Crystal & Symmetry & System & Functional & Remark & Result & measured \\
\hline
MgHgZnTe3 & Pmm2 & - & PET-OMat-S (machine-learned potential) & - & B_0 36 GPa & - \\
GaPTe2Se2 & No. 1 & - & LDA+SOC & - & harmonic average of the effective mass of holes over crystal directions 0.309 m_e & - \\
B3 beryllium selenide & - & - & DSH & - & calculated minimum direct band gap 6.009 eV & smallest direct gap 5.5 eV (zincblende, direct gap at zone centre) \\
ordered TlI0.5Cl0.5 & No. 38 & (001) in-plane biaxial strain of +0.5% & rVV10 & - & lattice strain perpendicular to the (001) planes -0.230 % & - \\
cubic germanium monotelluride & - & - & SCAN & - & volume per atom 26 Å³ per atom & volume 27.27 Å³/atom (diffraction) \\
Sr4AsBiO & I4mm & - & DFT-r2SCAN & without LO-TO splitting & highest optical phonon frequency at Γ 309 1/cm & - \\
ordered K1.5Na0.5WO4 & No. 164 & - & WC & doubtful: it includes the strain energy of another functional's geometry & ΔH_f -2.2 eV/atom & - \\
TiNbCu & No. 129 & - & DFT-r2SCAN & - & calculated density 7.324 g cm⁻³; average distance from each atom to its closest neighbor 2.677 Å; a-axis length 3.211 Å; cell parameter along the c axis 8.983 Å; average Nb-site bond length (14 nearest neighbors) 2.968 Å & - \\
IrAsTe & No. 31 & (100) in-plane biaxial strain of -1% & SevenNet-0 (machine-learned potential) & without LO-TO splitting & highest optical phonon frequency at Γ 212 1/cm & - \\
Hf4AsSnN2 & No. 187 & - & DFT-HSE06 & doubtful: it includes the strain energy of another functional's geometry & ΔH_f -1.2 eV/atom & - \\
CuPb2As3 & No. 9 & (010) in-plane biaxial strain of +3% & DFT-PBEsol & doubtful & strain energy per atom 13.00 meV atom⁻¹ & - \\
CaPb4S5 & Immm & - & vdW-DF3-opt1 & doubtful: it includes the strain energy of another functional's geometry & ΔH_f -1.0 eV/atom & - \\
Mg3Ni4Pd2Sb3 & No. 44 & - & DFT-PBEsol & - & volume per atom 15 Å³ per atom & - \\
In6P3As2Sb & No. 156 & - & DFT-PBEsol & - & volume per atom 28 Å³ per atom & - \\
Ba2CrNbSO5 & I4mm & - & DFT-r2SCAN & not the ground state & volume per atom 15 Å³ per atom & - \\
tantalum(IV) sulfide (TaS2) & No. 166 & shear strain of +2.25% between the [11-20] and [1-100] directions & rVV10 & without LO-TO splitting & highest optical phonon frequency at Γ 361 1/cm & unstrained TaS2 (2H, P63/mmc): highest zone-centre phonon 404 cm⁻¹ (single crystal, 300 K, Raman spectroscopy) \\
TaNi6Zn & P-6m2 & - & PET-OMat-S (machine-learned potential) & - & elastic stiffness constant C44 61.57 GPa; Poisson's ratio (Voigt–Reuss–Hill average) 0.330; longitudinal acoustic velocity (polycrystalline average) 5.300 km s⁻¹; speed of sound (shear waves, polycrystal) 2.667 km s⁻¹; Debye temperature Θ_D from the average sound velocity 390.6 K & - \\
BaAg2Se2 & No. 139 & - & B3LYP & - & calculated energy band gap 1.9 eV & - \\
Ba4PbO5 & No. 79 & - & r2SCAN+rVV10 & - & calculated minimum direct band gap 2.935 eV & - \\
ordered MgSiP1.5Sb0.5 & No. 5 & - & mTASK & - & electron band mass 0.33 m_e & - \\
ordered Ba0.5Sr0.5HfO3 & No. 146 & at 10 gigapascals & DFT-r2SCAN & - & volume per atom 14 Å³ per atom & - \\
Y2Ru2Zn & No. 71 & shear strain of +3.6% between the [010] and [100] directions & HSEsol & without LO-TO splitting & highest optical phonon frequency at Γ 215 1/cm & - \\
RbRhO2 & No. 166 & - & DFT-r2SCAN & - & minimum optical phonon frequency ω_min at the Γ point (imaginary modes negative) 99.00 1/cm; κ_l,avg (300 K) 26.99 W/m-K; lattice thermal conductivity κ_⊥ (normal to c) at 300 K 35.85 W/m-K; c-axis phonon thermal conductivity κ_ph at T = 300 K 9.281 W/m-K; direction-averaged lattice contribution to the thermal conductivity at 300 K with every element isotopically pure 27.64 W/m-K & - \\
ordered In0.5Al0.5As0.5Sb0.5 & No. 156 & - & AFQMC & - & cohesive energy 3.318 eV/atom & - \\